Calculated properties

* GaAl2As3 [C222, No. 21]: DFT (LDA) polycrystalline P-wave velocity 5.534 km s⁻¹, vt (polycrystal) 3.124 km s⁻¹, Debye characteristic temperature from elastic data 367.2 K
* LiSeS7 [Cm]: DFT (LDA) formation energy -0.40 eV per atom
* HfNbC2 [Pmmn, No. 59]: DFT-r2SCAN density of states within about 0.2 eV of the Fermi energy 0.292 states/eV per atom
* BAl6N6As [R3m, No. 160]: r2SCAN+SOC calculated energy band gap 0.00 eV
* C2Cl4S2 [P21/c]: HSE06+D3(BJ) lowest zone-center optical phonon frequency (negative if imaginary) 17.20 cm⁻¹
* ordered InAs0.8Sb0.2 [R3m, No. 160]: WC calculated energy band gap 0.00 eV
* ZrRuRh2B [P4/mmm, No. 123]: revTPSS density of states within about 0.2 eV of the Fermi energy 0.587 states/eV per atom
* Sr2EuCaMg2 [I4/mmm, No. 139]: MACE-MPA-0 (machine-learned potential) (remark: not the ground state; without LO-TO splitting) top zone-centre optical mode 158 cm⁻¹
* Ca2LaAlN [P4/mmm, No. 123]: HISS density of states within about 0.2 eV of the Fermi energy 0.607 states/eV per atom
* AlBN2 [Pmc21, No. 26], -0.5% (001) biaxial strain: CHGNet 0.3.0 (machine-learned potential) volume per atom 8.1 A^3/atom
* K2HfF4BrCl [Cm, No. 8]: DFT-r2SCAN frequency of the highest optical mode at Γ in the computed cell 576.0 cm⁻¹
* PtPd2 [P-3m1]: DFT-r2SCAN product of resistivity and electron mean free path in the ab plane 4.648 10⁻¹⁶ Ω m², ρλ product along [001] 5.407 10⁻¹⁶ Ω m²
* Sr2CaMoO6 [C2/m, No. 12]: DFT-HSE06 volume per atom 13.8 A^3/atom [measured: Sr2CaMoO6 (P21/c): volume 13.79 Å³/atom (diffraction)]
* TaNb2Mo5 [I4/mmm], on the lattice of TaW2Mo5: DFT-r2SCAN room-temperature resistivity 4.3 uOhm cm
* Mg3Ga [Pm-3m, No. 221]: DFT-r2SCAN volume per atom 20.1 A^3/atom
* ThCdNAs [R-3m, No. 166], +1.5% strain applied along the [11-20] axis: SevenNet-0+D3(BJ) (machine-learned potential) lowest zone-center optical phonon frequency (negative if imaginary) 55.56 cm⁻¹
* CoCuAl2 [Fm-3m], on the lattice of IrCuAl2: DFT-HSE06 calculated energy band gap 0.00 eV
* TiIrCu [Cmcm]: DFT-HSE06 (remark: without LO-TO splitting) top zone-centre optical mode 290 cm⁻¹
* Au2CuPS4 [I-4, No. 82]: DFT-r2SCAN formation energy -0.13 eV per atom
* MgIn5O8 [F-43m]: DFT-r2SCAN formation energy -1.89 eV per atom
* ScTaB4 [P6/mmm, No. 191]: rev-vdW-DF2 density of states within about 0.2 eV of the Fermi energy 0.150 states/eV per atom
* In2Al3P4Sb [R3m, No. 160], +1% (11-20) biaxial strain: DFT-r2SCAN (remark: without LO-TO splitting) top zone-centre optical mode 439 cm⁻¹
* LiTaN2 [I-42d, No. 122]: LAK formation energy -1.26 eV per atom
* LaNiSn2Ge [I4mm, No. 107]: r2SCAN+rVV10 density of states within about 0.2 eV of the Fermi energy 0.276 states/eV per atom